First-principles data

| Compound | Space group | Case | measured | Method | Remark | Result |
|---|---|---|---|---|---|---|
| triclinic NaFeClBr3 | P1, no. 1 | - | - | PBEsol | doubtful | hole mass (harmonic mean over directions) 2.916 m_e |
| monoclinic Sc3ZrRu4 | C2/m, no. 12 | - | - | MACE-MPA-0 (machine-learned potential) | - | bulk modulus 149 GPa |
| Ti3PtO | Pm-3m | - | - | PBEsol | - | bulk modulus 208 GPa |
| Zr3PbC | Cmcm | - | - | MACE-MPA-0 (machine-learned potential) | - | energy of formation -0.58 eV per atom |
| trigonal In6TeSe2S3 | P3m1, no. 156 | -3% strain along [11-20], no Poisson relaxation | - | HSE06+D3 | - | theoretical band gap 0.56 eV |
| rhombohedral MgZnSSe | R3m, no. 160 | -1% (10-10) biaxial strain | - | PBEsol | - | lattice constant a 4.015 Å; lattice constant c 19.35 Å; density 3.739 g/cm³; mean distance to the nearest neighbour 2.375 Å; shortest distance from S to its first shell of neighbours 2.315 Å; longest distance from S to its first shell of neighbours 2.430 Å |
| Tl2NbSCl5 | I4mm | - | - | rMS-RPBEl | doubtful: it relaxed to a cell whose proportions differ from the given one's by over 8% | mean electron mass 2.78 electron masses |
| Ti4InSnC2 | P-6m2 | - | - | PBEsol | - | energy of formation -0.80 eV per atom |
| ReSTe | Cm | - | - | rev-vdW-DF2 | doubtful: it includes the strain energy of another functional's geometry | energy of formation -0.18 eV per atom |
| orthorhombic Mg2TeO5 | Cmcm, no. 63 | - | - | HSE06 | - | theoretical band gap 4.15 eV |
| tetragonal Lu2Pt2In | P4/mbm, no. 127 | - | - | HSE06 | without LO-TO splitting | top optical phonon 146 cm⁻¹ |
| monoclinic CdMg2Zn2SeTe4 | Cm, no. 8 | - | - | PET-OMat-S+D3(BJ) (machine-learned potential) | - | shear modulus (Hill average) 15.31 GPa; Young's modulus (Hill average) 41.03 GPa; Poisson's ratio (Hill average) 0.340; longitudinal speed of sound in a polycrystal 3.601 km/s; transverse speed of sound in a polycrystal 1.773 km/s; elastic Debye temperature 190.6 K |
| orthorhombic TaV2 | Cmmm, no. 65 | [100] axis strained uniaxially by +0.8% | - | r2SCAN | - | density of states within about 0.2 eV of the Fermi level 1.525 states/eV per atom; energy relative to the unstrained cell 0.457 meV/atom; uniaxial stress, positive in tension 0.983 GPa |
| GaAlO3 | Pnma | - | - | r2SCAN | - | volume 8.8 Å³ per atom |
| triclinic C10H8Br2Cl2N2Pt | P-1, no. 2 | P = 2 GPa | C10H8Br2Cl2N2Pt (P-1) at ambient pressure: volume 13.07 Å³/atom (150 K, diffraction) | r2SCAN+D3(BJ) | - | volume 11.6 Å³ per atom |
| orthorhombic W2VSnS8 | Imm2, no. 44 | - | - | PBEsol+DMFT | - | theoretical band gap 0.00 eV |
| Pb4SnS3Se2 | I4/mmm | at 2 GPa | - | r2SCAN | - | theoretical band gap 0.24 eV |
| cubic PrAg7O12 | Im-3, no. 204 | [110] axis strained uniaxially by +0.75% | - | MS-PBEl | - | density of states within about 0.4 eV of the Fermi level 0.302 states/eV per atom |
| monoclinic C4H3BrN2 | P2_1/c, no. 14 | - | - | HSE06+D3(BJ) | - | theoretical band gap 4.58 eV |
| monoclinic Nb4S6TeSe | Pm, no. 6 | - | - | vdW-DF2 | - | density of states within about 0.4 eV of the Fermi level 0.708 states/eV per atom |
| orthorhombic V11Mo | Immm, no. 71 | [010] axis strained uniaxially by -0.75% | - | HSE06 | - | density of states within about 0.4 eV of the Fermi level 1.181 states/eV per atom |
| tetragonal Ti5Fe4Au | P4/mmm, no. 123 | - | - | HSEsol | - | theoretical band gap 0.00 eV |
| trigonal Ru4PtNi | P3m1, no. 156 | - | - | r2SCAN | - | energy of formation 0.09 eV per atom |
| Mn3Pb | P4mm | - | - | r2SCAN | - | net moment 0.00 μB per atom |